First-principles data

- GeSi4C5 in R3m: GFN1-xTB (tight binding) volume 11.5 Å³/atom
- wurtzite BeTe, ε_biax = -2.4% in the (0001) plane: DFT-PBE volume 21.8 Å³/atom
- AlAs₃BGa in P3m1: SevenNet-0 (machine-learned potential) volume 20.0 Å³/atom
- HfN₃TiV in I4mm, ε_biax = -1.2% in the (001) plane: MACE-MPA-0 (machine-learned potential) volume 10.1 Å³/atom
- F₄InK in I4/mcm: SevenNet-0 (machine-learned potential) (remark: doubtful) volume 14.7 Å³/atom
- As₂B₅P₃ in R3m, ε_biax = +1% in the (0001) plane: DFT-r2SCAN volume 12.7 Å³/atom
- Cl₆Cs₂InNa in P4/mmm, pressure: 8 GPa: DFT-r2SCAN volume 24.3 Å³/atom
- BiMo₂O₆Tl in Pmm2: DFT-PBEsol volume 12.9 Å³/atom
- CN₃NbTa₃ in Cm, pressure: 12 GPa: DFT-PBEsol volume 12.4 Å³/atom
- O₄TiW in Cmmm: PET-OMat-S (machine-learned potential) (remark: doubtful: it relaxed to a cell whose proportions differ from the given one's by over 8%) volume 11.5 Å³/atom
- Ce₃Tl in Pm-3m: SevenNet-l3i5 (machine-learned potential) volume 28.1 Å³/atom
- O₈TaV₂W in Cmm2: DFT-r2SCAN (remark: not the ground state; doubtful) volume 10.9 Å³/atom
- rutile (O₂Ti), ε_biax = +1% in the (001) plane: Buckingham (force field) volume 10.3 Å³/atom; vs experiment: unstrained O2Ti (P42/mnm): volume = 10.39 Å³/atom (diffraction)
- ordered Mg₀.₂₅Zn₀.₇₅O in Pc: BLYP volume 12.7 Å³/atom
- KO₃SrV in Cmce: PBE+U volume 17.2 Å³/atom
- GeSn7 in P-43m: PET-OMAD-S (machine-learned potential) volume 33.2 Å³/atom
- AuSbS2 in P3m1: PBE+D3(BJ) volume 25.5 Å³/atom
- Ag₈Se₆Sn in Pmn2₁, ε_biax = +1.5% in the (001) plane: DFT-PBE volume 24.3 Å³/atom; vs experiment: unstrained Ag8Se6Sn (Pmn21): volume = 22.80 Å³/atom (diffraction)
- O₆Sr₂TiZr in Fm-3m: LAK volume 13.4 Å³/atom
- Cu₂Ni in Immm: DFT-PBEsol volume 11.0 Å³/atom
- MnCl2 in P-3m1: rVV10 (remark: not the ground state) volume 22.8 Å³/atom
- olivine-type CoLiO₄P, [010] axis strained uniaxially by +1.5%: DFT-PBE volume 10.3 Å³/atom; vs experiment: unstrained CoLiO4P (Pnma): volume = 10.11 Å³/atom (300 K, diffraction)
- BaHf₂O₆Sr in Fm-3m: PET-MAD-S 1.6 (machine-learned potential) volume 14.3 Å³/atom
- ordered Ga₀.₅Al₀.₅N in Pm, ε_biax = +1.2% in the (010) plane: DFT-PBEsol volume 11.1 Å³/atom
- Ga3SbTe6 in R3m: vdW-DF-cx volume 28.6 Å³/atom
- monoclinic HfO₂ in P2₁/c: DFT-PBE volume 11.8 Å³/atom; vs experiment: volume = 11.53 Å³/atom (diffraction)
- CaO₆SrTi₂ in P4mm, ε_biax = -1.5% in the (001) plane: DFT-PBE volume 12.4 Å³/atom
- Pt2Si in P-62m: r²SCAN+rVV10 volume 14.5 Å³/atom; vs experiment: Pt2Si (I4/mmm): volume = 15.49 Å³/atom (diffraction)
- ordered ZnS₀.₄Te₀.₆ in R3m, [1-100] axis strained uniaxially by -2.25%: PET-OMAD-S (machine-learned potential) volume 24.1 Å³/atom
- ordered PtGe₀.₂₅Si₀.₇₅ in Pm: DFT-PBEsol volume 15.2 Å³/atom
- F₄Ge₃P₄Zn₃ in Imm2, pressure: 6 GPa: PET-OMAD-S (machine-learned potential) volume 14.6 Å³/atom
- Hf₃P₂SSe₂ in Amm2, pressure: 3 GPa: DFT-PBE volume 19.7 Å³/atom